DFT results

Al5P3As2 (I-4m2) | B3LYP | calculated band gap 2.8 eV
O1 Sn1, nanosheet | HSE06@PBE | calculated band gap 4.0 eV
cubic Cs2 F6 Ni1 Tl1 (Fm3̄m) | HSE06 | calculated band gap 0.0 eV
tetragonal Ag1 Cu1 Ga2 Se4 (I4̄), P = 1.5 GPa | RPBE | calculated band gap 0.3 eV
Pt2 S1 Se5 Sn1, nanosheet, uniaxial strain of +1% in the sheet plane, transverse to the shortest primitive vector, no Poisson relaxation | PBE (remark: doubtful: the k-points may have missed a band edge, or a crossing of bands) | calculated band gap 1.0 eV
defect chalcopyrite CdAl₂S₄, +1% biaxial strain parallel to (110) | HSE06@PBE | calculated band gap 3.9 eV [lab value: unstrained CdAl2S4 (tetragonal, I-4): band gap 4.2 eV (approximate)]
hexagonal ordered In₀.₅Ga₀.₅S (P6̄m2) | rSCAN | calculated band gap 1.4 eV
Al2AgCu (P-6m2) | LDA | calculated band gap 0.0 eV
cubic Pt1 Sb1 Sc1 (F4̄3m), in the ScNiSb lattice | PBEsol | calculated band gap 0.8 eV
tetragonal ordered Ba₀.₅Ca₀.₅RuO₃ (I4̄2m) | HSE06 | calculated band gap 0.0 eV
orthorhombic O4 Si1 Ti1 (Cmmm), in the SnSiO₄ lattice | LDA | calculated band gap 0.9 eV
Mo5TiN6 (P-3m1), on the lattice of Hf5TiN6 | r2SCAN+SOC | calculated band gap 0.0 eV
YScInN3 (Cm), +1.5% shear strain between [001] and [010] | r2SCAN | calculated band gap 1.4 eV
rhombohedral ordered CdS₀.₅Se₀.₅ (R3m) | HSE06 | calculated band gap 1.7 eV
trigonal ordered HfS₁.₅Se₀.₅ (P3m1) | HSE06@PBE | calculated band gap 1.3 eV
hexagonal Au6 B1 Si2 (P6̄2m) | r2SCAN | calculated band gap 0.0 eV
rhombohedral Ni1 O1 (R3̄m), +2% axial strain in the [112̄0] direction | PBEsol+U | calculated band gap 3.2 eV [lab value: unstrained Ni1 O1 (R-3m): band gap 4.0 eV (powder, O K-edge x-ray emission and absorption)]
Sr2PbMoO6 (Fm-3m) | HSE06@PBE | calculated band gap 1.6 eV
trigonal ordered In₀.₇₅Ga₀.₂₅Se (P3m1), +0.5% biaxial strain parallel to (0001) | HSE06@PBE | calculated band gap 0.8 eV
orthorhombic Mo1 Si8 Ti2 Zr1 (C222), -3.6% axial strain in the [001] direction | rev-vdW-DF2 | calculated band gap 0.0 eV
Li2TaNbO6 (C2), -0.5% uniaxial strain along [001] | HSE06@PBE | calculated band gap 5.7 eV
hexagonal In1 Te1 (P6₃/mmc) | HSE06 | calculated band gap 0.0 eV [lab value: In1 Te1 (I4/mcm): band gap 0.22 eV (polycrystal, optical absorption)]
3R-WS₂, -3.6% biaxial strain parallel to (0001) | GW (G0W0@PBEsol) | calculated band gap 1.4 eV [lab value: unstrained WS2 (3R, R3m): optical gap 2.07 eV]
Si-II, +2% biaxial strain parallel to (001) | LAK | calculated band gap 0.0 eV [lab value: unstrained Si (phase not stated): band gap 1.12 eV (near room temperature)]
4H-SiC (P63mc), -1.6% biaxial strain in the (0001) plane | GW (G0W0@PBE) | calculated band gap 2.9 eV [lab value: unstrained SiC (4H, P63mc): band gap 3.26 eV (below 5 K)]
trigonal Ba2 O9 Sr1 Ti3 (P3m1), +2% axial strain in the [11̄00] direction | HSEsol | calculated band gap 3.5 eV
Ga3AlAs4 (Amm2), at 2 GPa | GW (G0W0@PBE) | calculated band gap 1.4 eV [lab value: Ga0.75Al0.25As (alloy, F-43m): band gap 1.81 eV (film, 300 K, direct, reflectivity)]
monoclinic Al1 Si3 Ti4 (Pm), -2.4% (010) biaxial strain, out-of-plane dimension fixed | LDA | calculated band gap 0.0 eV
2H-ZnS | PBE | calculated band gap 2.1 eV [lab value: band gap 3.91 eV (2H, 2 K, gap at Gamma)]
tetragonal ordered Ga₀.₅Sc₀.₅N (P4̄m2) | LDA | calculated band gap 2.0 eV
rhabdophane-type NdPO₄ | PBE0 | calculated band gap 6.4 eV
tetragonal Br1 F1 Rb2 (P4/mbm), P = 2 GPa | HSE06@PBE | calculated band gap 5.1 eV